α-zirconium (space group P63/mmc), +1.12% shear strain between [0001] and [1-100] | r2SCAN | density of states within about 0.2 eV of the Fermi energy: 0.840 states/eV per atom | average band velocity magnitude at EF: 3.747 10⁵ m/s
La3Sc (space group Imm2), -2.4% uniaxial strain along [010] | r2SCAN | distance from Sc to its farthest first-shell neighbor: 3.740 Å | mean transverse normal strain: 0.721 %
cubic perovskite CaSnO3 (space group Pm-3m) | GLLB-SC | calculated lowest direct bandgap: 4.935 eV
K3P (space group P63/mmc) | LDA | cell volume per atom: 32.2 Å^3/atom
Ge2Si5C5 (space group Cm), at 3 GPa | r2SCAN (remark: doubtful) | density of states within about 0.4 eV of the Fermi energy: 0.107 states/eV per atom
AlB5N6 (space group R32), -2% biaxial strain in the (0001) plane | PBE+D3(BJ) | harmonic mean of the directional hole effective masses: 0.984 m_0 | elastic strain energy: 25.26 meV atom⁻¹ | average in-plane normal stress (+ tensile, − compressive): -22.08 GPa
cubic Laves phase LaNi2 | PBE | cell volume per atom: 16.7 Å^3/atom; vs measured: volume = 15.86 Å³/atom (diffraction)
LuScTa2O8 (space group P2), -1% uniaxial strain along [001] | MACE-MPA-0+D3(BJ) (machine-learned potential) | cell volume per atom: 12.0 Å^3/atom
Ti4CN3 (space group P4/mmm), -2% uniaxial strain along [001] | PBE | unit cell dimension a: 3.030 Å | c-axis length: 8.375 Å | ρ: 5.302 g/cm^3 | average distance from each atom to its closest neighbor: 2.085 Å | minimum distance from N to its nearest neighbors: 2.076 Å | distance from N to its farthest first-shell neighbor: 2.143 Å
Sr2MgPb2O7 (space group P-421m) | r2SCAN | ρ: 5.774 g/cm^3 | average distance from each atom to its closest neighbor: 2.085 Å | unit cell dimension a: 8.500 Å | c-axis length: 5.779 Å | average nearest-neighbor distance at the 4-coordinate Pb site: 2.070 Å
BaSc2NbO6 (space group R32) | SevenNet-l3i5 (machine-learned potential) | ΔHf: -2.85 eV per atom
CrCoBr4 (space group Cmmm) | PBEsol | distance from Co to its farthest first-shell neighbor: 2.580 Å
InCu3O2 (space group R-3m), +0.8% biaxial strain in the (0001) plane | PBEsol | cell volume per atom: 15.5 Å^3/atom
RhCu3Al8 (space group C2), +1.2% biaxial strain in the (001) plane | LDA | cell volume per atom: 14.5 Å^3/atom
FeNiB2 (space group P21/m), +1.6% uniaxial strain along [001] | PBEsol | distance from Fe to its farthest first-shell neighbor: 2.126 Å | mean transverse normal strain: -0.603 %
Bi8Se3S (space group P3m1) | PBE | unit cell dimension a: 4.229 Å | c-axis length: 24.35 Å | ρ: 8.547 g/cm^3 | average distance from each atom to its closest neighbor: 3.027 Å | minimum distance from S to its nearest neighbors: 2.912 Å | distance from S to its farthest first-shell neighbor: 3.247 Å
antifluorite potassium telluride | LDA | isotropic shear modulus μ (Hill approximation): 7.48 GPa | isotropic Young's modulus in the Voigt–Reuss–Hill (VRH) scheme: 19.55 GPa | second-order elastic constant C11: 26.99 GPa | second-order elastic constant C12: 11.78 GPa | second-order elastic constant C44: 7.40 GPa
Pb5C3Ge2 (space group P3m1), at 4.5 GPa | LDA | density of states within about 0.2 eV of the Fermi energy: 0.237 states/eV per atom
MgCo6Ge6 (space group P6/mmm), +3.6% uniaxial strain along [11-20] | r2SCAN | mean transverse normal strain: -0.707 %
1T-platinum diselenide | vdW-DF-cx | density of states within about 0.2 eV of the Fermi energy: 0.246 states/eV per atom
hexagonal iron germanide (space group P6/mmm) | optB88-vdW | net magnetization: 0.67 μ_B/atom; vs measured: FeGe (B20, P213): saturation moment per atom = 0.5 μB (bulk, field-saturated helimagnet)
GaYN2 (space group P4/mmm) | PET-MAD-S 1.6 (machine-learned potential) | isotropic shear modulus μ (Hill approximation): 119.0 GPa | isotropic Young's modulus in the Voigt–Reuss–Hill (VRH) scheme: 292.0 GPa | second-order elastic constant C11: 347.4 GPa | second-order elastic constant C12: 89.68 GPa | second-order elastic constant C13: 95.92 GPa | second-order elastic constant C33: 345.4 GPa
TiNbSi4 (space group Amm2) | MS2 | density of states within about 0.2 eV of the Fermi energy: 0.399 states/eV per atom
MgRuAs2 (space group R3m) | PET-OMAD-S (machine-learned potential) | ΔHf: 0.11 eV per atom